r2SCAN run on Zr5IrCu4 (No. 123) finished: largest spin moment within a sphere = 0.39 μB
r2SCAN run on EuC2 (europium dicarbide) (No. 139) finished: largest spin moment within a sphere = 6.57 μB
r2SCAN run on rock-salt chromium nitride (No. 225) finished: largest spin moment within a sphere = 2.33 μB; vs expt.: ordered moment = 2.4 μB (for Cr, in the orthorhombic phase below the Néel point, by neutron diffraction)
r2SCAN+U run on NiTiTeO6 (No. 163) finished: largest spin moment within a sphere = 1.76 μB, mean spin splitting in the top 1 eV of filled states = 0.018 eV, mean spin splitting in the bottom 1 eV of empty states = 0.009 eV, best other order less best altermagnet = 0.9 meV per magnetic atom
r2SCAN+rVV10 run on CrTeCl (No. 156) finished: largest spin moment within a sphere = 3.09 μB
r2SCAN run on SrCrRuP2 (No. 119) finished: largest spin moment within a sphere = 2.53 μB
r2SCAN run on Nb3V (Cmcm) finished: largest spin moment within a sphere = 1.43 μB
r2SCAN run on SrMnAl3 (No. 221) finished: largest spin moment within a sphere = 1.85 μB
r2SCAN+rVV10 run on Tl3Ce2ZrSe6 (No. 12) finished: largest spin moment within a sphere = 1.06 μB
r2SCAN+U run on MnInF4 (No. 2) finished: largest spin moment within a sphere = 4.25 μB
r2SCAN+U run on layered perovskite potassium tetrafluoronickelate(II) finished: largest spin moment within a sphere = 1.73 μB; vs expt.: ordered moment = 2 μB (K2NiF4 type, for Ni)
r2SCAN run on CrMnRh4Ga2 (No. 123) finished: largest spin moment within a sphere = 3.92 μB
r2SCAN+rVV10 run on CmHAt2 (No. 194) finished: largest spin moment within a sphere = 6.44 μB
r2SCAN+U run on NiU3O10 (No. 2) finished: largest spin moment within a sphere = 1.69 μB
r2SCAN+U+rVV10 run on Rb3Fe2I8 (No. 1) finished: largest spin moment within a sphere = 3.82 μB
r2SCAN+U run on KFe2(PO4)2 (No. 14) finished: largest spin moment within a sphere = 4.05 μB, mean spin splitting in the top 1 eV of filled states = 0.002 eV, mean spin splitting in the bottom 1 eV of empty states = 0.002 eV, best other order less best altermagnet = 3.0 meV per magnetic atom
r2SCAN run on RbRuO4 (No. 88) finished: largest spin moment within a sphere = 0.37 μB
r2SCAN+rVV10 run on Li2Tl2PaSe4 (C2/m) finished: largest spin moment within a sphere = 0.97 μB
r2SCAN+U run on Sr2MnWO6 (C2/m) finished: largest spin moment within a sphere = 4.20 μB; vs expt.: Sr2MnWO6 (P21/c): ordered moment = 4.54 μB (for Mn, 2.4 K, neutron powder diffraction)